DFT results

CrCuO2 [Cmcm]; PBEsol+SOC; largest on-site spin moment: 2.658 Bohr magnetons; largest orbital moment magnitude on any atom: 0.029 Bohr magnetons; vs expt.: CrCuO2 (R-3m): ordered moment 2.8 μB (for Cr, give or take 0.2, the largest moment of an elliptical helix, at 5 K, by neutron diffraction, on a single crystal)
orthorhombic CuGeO3 [Pmma]; PBEsol+SOC (remark: not the ground state); largest on-site spin moment: 0.597 Bohr magnetons; largest orbital moment magnitude on any atom: 0.038 Bohr magnetons
V2MgO5 [Cmcm]; TASK; largest on-site spin moment: 1.133 Bohr magnetons
NiLaO4 [P-1], under uniaxial strain of +2% in the [001] direction; HISS; largest on-site spin moment: 0.920 Bohr magnetons